Computed values

At the DFT-r2SCAN level, the (100) face of orthorhombic Ho2Ir in Pnma shows a surface energy γ of 1.22 J m-2.
At the DFT-r2SCAN level, Ba2Ir2Ge in Immm shows a ΔEf of -0.36 eV/atom.
At the DFT-r2SCAN level, cubic Mo6OsGe in Pm-3 shows a logarithmic average phonon frequency ω_log in r2SCAN of 16.1 meV, a clean-limit London penetration depth of 76 nm, a ξ0 (clean limit, r2SCAN) of 13 nm, a superconducting gap variation over the Fermi surface (r2SCAN) of 22 % and a λ⟨ω²⟩ (r2SCAN) of 370 meV².
At the DFT-r2SCAN level, Tm3Mg11 in Immm (remark: 4f moments left out) shows a magnetic moment of 0.00 μ_B/atom.
According to DFT-r2SCAN, monoclinic Cu2ZnSiTeS3 in Cm has a volume per atom of 19.8 Å³ per atom.
According to DFT-PBEsol, Pd2PtCdIn2 in Pmc21 has a compression modulus of 146 GPa.
According to DFT-r2SCAN, Zr6NbN8 in Cmmm has a density of 6.70 g/cc, a formation energy ΔEcp relative to the most competing phases of 38 meV atom⁻¹, a cohesive energy of the solid of 7.02 eV/atom and a N(EF) of 0.29 per eV per atom.
At the DFT-r2SCAN level, hexagonal aluminum diboride in P6/mmm shows an absorption length at 30.4 nm (TDDFT) of 74.7 nm, an absorption length at 58.4 nm (TDDFT) of 11.4 nm, a R(30.4 nm) from TDDFT of 0.76 % and a R(58.4 nm) from TDDFT of 31.8 %.
At the DFT-r2SCAN level, orthorhombic CoSbSe in Pbca shows a shear modulus of 81 GPa and an elastic modulus of 196 GPa.
According to DFT-r2SCAN, TiIr in P4/mmm has a shear modulus of 90 GPa and an elastic modulus of 240 GPa.
At the DFT-HSE06 level, Tl2In2(PO4)2(SO4) in P212121 shows a magnetic moment of 0.00 μ_B/atom.
At the r2SCAN+rVV10 level, the (110) face of monoclinic TaAs4 in C2/c shows a work function Φ of 4.79 eV.
At the DFT-r2SCAN level, hexagonal V3GaB8 in P6/mmm shows a density of 5.09 g/cc, a cohesive energy of the solid of 5.99 eV/atom and a N(EF) of 0.338 per eV per atom.
According to r2SCAN+rVV10, tetragonal GeSi2 in I-4m2 has a calculated band-gap energy of 0.70 eV.
According to r2SCAN+rVV10, cubic Ag3TaSe4 in P-43m (temperature: 300) has a maximum directional lattice thermal conductivity at room temperature from the Boltzmann transport equation with r2SCAN of 1.50 W/(m·K), a Tr(κL)/3 of the isotopically pure material at room temperature (BTE, r2SCAN functional) of 1.50 W/(m·K), a 4ph scattering rate Γ_4ph normalised by the total rate for heat-carrying modes at room temperature (BTE with r2SCAN force constants) of 45.1 %, a thermal-conductivity-weighted median phonon mean free path at room temperature from r2SCAN BTE calculations of 38.3 nm, a BTE-calculated LTC along the a axis at room temperature using r2SCAN of 1.50 W/(m·K) and a b-axis lattice thermal conductivity at room temperature from the Boltzmann transport equation with r2SCAN of 1.50 W/(m·K).
According to DFT-r2SCAN, hexagonal Ti3N2Se in P6_3/mmc has a ΔEf of -1.60 eV/atom.
At the HSE06+D3 level, orthorhombic KZnGaAs2 in Pnma shows a calculated Eg^dir of 0.83 eV, a density of 4.91 g/cc and a formation energy ΔEcp relative to the most competing phases of 9 meV atom⁻¹.
At the r2SCAN+rVV10 level, monoclinic AuSbTe in C2/c shows a magnetic moment of 0.00 μ_B/atom.
According to r2SCAN+rVV10, MgSe in P63/mmc has a compression modulus of 55 GPa. Experimentally, MgSe (Fm-3m) has a bulk modulus of 62.8 GPa (powder, energy-dispersive X-ray diffraction under pressure).
At the HSEsol level, monoclinic LuMgHgAuS4 in P2/m shows a high-frequency relative permittivity of 5.41, a frequency of the lowest Γ-point optical mode of 21 1/cm and a top of the phonon spectrum at Γ with the LO–TO correction applied of 426 1/cm.
According to AMSET without the carriers' screening of phonons (r2SCAN's bands fitted to HSE06's, with spin-orbit coupling), rhombohedral NaAg3NiPdO6 in R3c (temperature: 600, bands: hse06, carriers: electrons, doping: 19) has a thermoelectric power from AMSET for 10¹⁹ electrons/cm³ at 600 K of -520 uV/K, a maximum n-type power factor along the best axis at 600 K (AMSET) of 64.9 μW/(cm K²) and an n-type power factor anisotropy at 600 K (AMSET, best-axis peak over worst-axis value at the same doping) of 4.9.
According to PBEsol, with HSE06's band energies, β-gallium selenide (carriers: holes) has an acoustic scattering fraction of the p-type resistivity ρac/ρ (nearest 5%) of 10 % and a hole density-of-states effective mass (HSE06 bands) of 0.67 mₑ.
According to DFT-r2SCAN, orthorhombic Ba15O14 in Fmmm has a lowest principal plasma energy of 1.51 eV, a ratio of the second-largest to the largest principal plasma energy of 0.59, a total solar absorptance of a smooth, flat surface of 84 %, a plasmonic quality factor −ε1/ε2 at 1550 nm of 1.93, a 1550 nm reflectivity of 32 % and a polarization contrast in reflectance at 1550 nm of 81 points.
According to DFT-r2SCAN, the (112) face of tetragonal Tl2In3Ga3Te14 in I-4 has a surface energy γ of 0.21 J m-2.